{"compound": "Ba2AuCuAs2", "space_group": "P-6m2", "system": "P = 2 GPa", "method": "r2SCAN", "a-axis lattice constant [angstrom]": 4.437, "cell parameter along the c axis [angstrom]": 9.013, "volumetric mass density [g/cm^3]": 7.403, "average nearest-neighbor distance ⟨dNN⟩ [angstrom]": 2.839, "distance from barium to the closest atom in its first coordination shell [angstrom]": 3.394, "longest Ba bond length in the first coordination shell [angstrom]": 3.429}
{"compound": "Sb2S7", "space_group": "P-1", "system": "(001) in-plane biaxial strain of -2%", "method": "r2SCAN+D3(BJ)", "a-axis lattice constant [angstrom]": 6.504, "cell length b [angstrom]": 6.520, "cell parameter along the c axis [angstrom]": 10.99, "volumetric mass density [g/cm^3]": 3.379, "average nearest-neighbor distance ⟨dNN⟩ [angstrom]": 2.252, "distance from antimony to the closest atom in its first coordination shell [angstrom]": 2.356}
{"compound": "C12H14Ru", "space_group": "P2_12_12_1", "system": "P = 3 GPa", "method": "r2SCAN+D3(BJ)", "a-axis lattice constant [angstrom]": 5.543, "cell length b [angstrom]": 7.530, "cell parameter along the c axis [angstrom]": 18.91, "volumetric mass density [g/cm^3]": 2.183, "average nearest-neighbor distance ⟨dNN⟩ [angstrom]": 1.121, "distance from hydrogen to the closest atom in its first coordination shell [angstrom]": 1.078, "observed": "C12H14Ru (P212121): a = 5.953, b = 7.958, c = 19.791 Å (single crystal, 100 K, single-crystal X-ray diffraction, on the paper's own axes)"}
{"compound": "Fe7Al2", "space_group": "P-3m1", "system": "at 10 GPa", "method": "PBEsol", "a-axis lattice constant [angstrom]": 3.935, "cell parameter along the c axis [angstrom]": 7.206, "volumetric mass density [g/cm^3]": 7.646, "average nearest-neighbor distance ⟨dNN⟩ [angstrom]": 2.358, "longest Fe bond length in the first coordination shell [angstrom]": 2.789, "relative change in volume ΔV/V0 [%]": -5.296}
{"compound": "As2O3", "space_group": "R3m", "system": "-1% axial strain in the [1-100] direction", "method": "HSE06+D3", "a-axis lattice constant [angstrom]": 5.265, "volumetric mass density [g/cm^3]": 3.570, "average nearest-neighbor distance ⟨dNN⟩ [angstrom]": 1.791, "distance from arsenic to the closest atom in its first coordination shell [angstrom]": 1.790, "longest As bond length in the first coordination shell [angstrom]": 1.795, "average lateral strain [%]": 0.338, "observed": "unstrained As2O3 (phase not stated): density = 3.865 g/cm³ (289 K, specific gravity 60/60 F)"}
{"compound": "VWZn", "space_group": "P3m1", "system": "+2% biaxial strain in the (11-20) plane", "method": "r2SCAN", "a-axis lattice constant [angstrom]": 4.452, "cell parameter along the c axis [angstrom]": 2.619, "volumetric mass density [g/cm^3]": 11.29, "average nearest-neighbor distance ⟨dNN⟩ [angstrom]": 2.619, "distance from zinc to the closest atom in its first coordination shell [angstrom]": 2.619, "longest Zn bond length in the first coordination shell [angstrom]": 3.146}
{"compound": "PtS2", "space_group": "R-3m", "system": "at 6 GPa", "method": "HSE06+D3", "a-axis lattice constant [angstrom]": 3.456, "cell parameter along the c axis [angstrom]": 16.86, "volumetric mass density [g/cm^3]": 7.406, "average nearest-neighbor distance ⟨dNN⟩ [angstrom]": 2.347, "distance from platinum to the closest atom in its first coordination shell [angstrom]": 2.347, "longest Pt bond length in the first coordination shell [angstrom]": 2.347, "observed": "PtS2 (hexagonal, P-3m1) at ambient pressure: density = 7.85 g/cm³ (298 K)"}
{"compound": "YGaI2Cl2", "space_group": "P-1", "system": "(001) in-plane biaxial strain of -1%", "method": "r2SCAN+rVV10", "a-axis lattice constant [angstrom]": 7.732, "cell length b [angstrom]": 7.956, "cell parameter along the c axis [angstrom]": 8.361, "volumetric mass density [g/cm^3]": 3.872, "average nearest-neighbor distance ⟨dNN⟩ [angstrom]": 2.811, "distance from gallium to the closest atom in its first coordination shell [angstrom]": 2.940}
{"compound": "Ni3Ga", "space_group": "I4/mmm", "method": "r2SCAN", "a-axis lattice constant [angstrom]": 3.646, "cell parameter along the c axis [angstrom]": 6.657, "volumetric mass density [g/cm^3]": 9.223, "average nearest-neighbor distance ⟨dNN⟩ [angstrom]": 2.469}
{"compound": "Fe14AlSn", "space_group": "Cmmm", "system": "(010) in-plane biaxial strain of -1%", "method": "PBEsol", "a-axis lattice constant [angstrom]": 5.759, "cell length b [angstrom]": 8.039, "cell parameter along the c axis [angstrom]": 7.890, "volumetric mass density [g/cm^3]": 8.433, "average nearest-neighbor distance ⟨dNN⟩ [angstrom]": 2.408, "distance from aluminum to the closest atom in its first coordination shell [angstrom]": 2.472}
{"compound": "Fe2Pd8Ga", "space_group": "C2/m", "method": "PBEsol", "a-axis lattice constant [angstrom]": 13.68, "cell length b [angstrom]": 3.907, "cell parameter along the c axis [angstrom]": 5.987, "volumetric mass density [g/cm^3]": 11.08, "average nearest-neighbor distance ⟨dNN⟩ [angstrom]": 2.620, "lattice angle β of the conventional cell [deg]": 104.7}
{"compound": "TaP", "space_group": "Cmcm", "system": "(001) in-plane biaxial strain of -2%", "method": "r2SCAN", "a-axis lattice constant [angstrom]": 3.127, "cell length b [angstrom]": 8.739, "cell parameter along the c axis [angstrom]": 4.369, "volumetric mass density [g/cm^3]": 11.79, "average nearest-neighbor distance ⟨dNN⟩ [angstrom]": 2.448, "distance from phosphorus to the closest atom in its first coordination shell [angstrom]": 2.448, "observed": "unstrained TaP (I41md): density = 11.1 g/cm³ (given as specific gravity)"}
{"compound": "C3S8", "space_group": "P-1", "system": "at 2 GPa", "method": "r2SCAN+D3(BJ)", "a-axis lattice constant [angstrom]": 4.107, "cell length b [angstrom]": 8.951, "cell parameter along the c axis [angstrom]": 11.38, "volumetric mass density [g/cm^3]": 2.400, "average nearest-neighbor distance ⟨dNN⟩ [angstrom]": 1.741, "distance from sulfur to the closest atom in its first coordination shell [angstrom]": 1.645, "observed": "C3S8 (P-1): a = 4.42, b = 9.136, c = 11.762 Å (X-ray diffraction, on the paper's own axes)"}
{"compound": "CsSnS3", "space_group": "P-1", "method": "PBEsol", "a-axis lattice constant [angstrom]": 6.748, "cell length b [angstrom]": 7.430, "cell parameter along the c axis [angstrom]": 7.623, "volumetric mass density [g/cm^3]": 3.711, "average nearest-neighbor distance ⟨dNN⟩ [angstrom]": 2.567, "observed": "density = 3.78 g/cm³ (triclinic, single crystal, calculated from X-ray cell)"}
{"compound": "CrMnAs2", "space_group": "Pmn2_1", "system": "(100) in-plane biaxial strain of +1%", "method": "PBEsol", "a-axis lattice constant [angstrom]": 3.210, "cell length b [angstrom]": 5.618, "cell parameter along the c axis [angstrom]": 6.171, "volumetric mass density [g/cm^3]": 7.663, "average nearest-neighbor distance ⟨dNN⟩ [angstrom]": 2.369, "distance from chromium to the closest atom in its first coordination shell [angstrom]": 2.369}
{"compound": "C7H4NiO2S7", "space_group": "C2/c", "system": "at 1 GPa", "method": "r2SCAN+D3(BJ)", "a-axis lattice constant [angstrom]": 11.55, "cell length b [angstrom]": 15.72, "cell parameter along the c axis [angstrom]": 8.023, "volumetric mass density [g/cm^3]": 2.278, "average nearest-neighbor distance ⟨dNN⟩ [angstrom]": 1.442, "distance from hydrogen to the closest atom in its first coordination shell [angstrom]": 1.087}